uranium diarsenide in P4/nmm, No. 129 | DFT-PBE | V/N: 21.2 Å³/atom; vs measured: volume 21.15 Å³/atom (diffraction)
pseudowollastonite-type strontium metasilicate | revTPSS | V/N: 15.1 Å³/atom; vs measured: volume 14.87 Å³/atom (293 K, diffraction)
beta-nickel monosulfide | OFR2 | V/N: 13.5 Å³/atom; vs measured: volume 14.02 Å³/atom (diffraction)
Pt2Al3 in P-3m1 | AM05 | V/N: 15.8 Å³/atom
Heusler Ru₂MnGa | DFT-PBE | V/N: 13.4 Å³/atom
monoclinic KLuW | RPBE | V/N: 14.0 Å³/atom; vs measured: volume 12.78 Å³/atom (293 K, diffraction)
chiral clathrate Ba₆Ge₂₅ | r²SCANh | V/N: 25.2 Å³/atom
Ni₂TiSn in Fm3̄m, No. 225 | DFT-PBE | V/N: 14.4 Å³/atom; vs measured: volume 14.11 Å³/atom (diffraction)
α-magnesium antimonide | SCAN | V/N: 25.9 Å³/atom; vs measured: volume 26.18 Å³/atom (diffraction)
C15 yttrium dialuminide | revTPSS | V/N: 20.0 Å³/atom
ThO2 in Fm-3m | r²SCANh | V/N: 14.6 Å³/atom; vs measured: volume 14.63 Å³/atom (diffraction)
ErPO4 in I41/amd | DFT-PBEsol | V/N: 11.6 Å³/atom; vs measured: volume 11.73 Å³/atom (diffraction)
strontium chromate in P2₁/c, No. 14 | rev-vdW-DF2 | V/N: 14.3 Å³/atom; vs measured: volume 14.26 Å³/atom (diffraction)
Cs₂ZnGe₃Te₈ in P2₁2₁2₁, No. 19 | PBE0 | V/N: 39.4 Å³/atom; vs measured: volume 35.86 Å³/atom (293 K, diffraction)
molybdenum borocarbide in Cmcm, No. 63 | r²SCAN+D3 | V/N: 10.2 Å³/atom
Hf2Au in I4/mmm | r²SCAN+D4 | V/N: 20.2 Å³/atom; vs measured: volume 20.19 Å³/atom (diffraction)
Gd2O3 in Ia-3 | vdW-DF-cx | V/N: 15.6 Å³/atom; vs measured: volume 15.80 Å³/atom (293 K, diffraction)
fcc copper | optB86b-vdW | V/N: 11.7 Å³/atom; vs measured: volume 11.83 Å³/atom (diffraction)
berndtite (tin(IV) sulfide) in P3̄m1, No. 164 | BLYP (remark: it relaxed far from the starting structure) | V/N: 44.6 Å³/atom
AsSeI in P2₁/c, No. 14 | RPBE (remark: it relaxed far from the starting structure) | V/N: 56.8 Å³/atom; vs measured: volume 30.09 Å³/atom (diffraction)
zircon lutetium orthovanadate | optB88-vdW | V/N: 13.0 Å³/atom; vs measured: volume 12.80 Å³/atom (298 K, diffraction)
Ba3V2O8 in R-3m | LAK | V/N: 16.3 Å³/atom; vs measured: volume 15.88 Å³/atom (diffraction)
TmPt₃ in Pm3̄m, No. 221 | r²SCANh | V/N: 16.5 Å³/atom; vs measured: volume 16.48 Å³/atom (diffraction)
Nd₄InSbS₉ in P4₃2₁2, No. 96 | r²SCAN+rVV10 | V/N: 23.9 Å³/atom; vs measured: volume 23.53 Å³/atom (293 K, diffraction)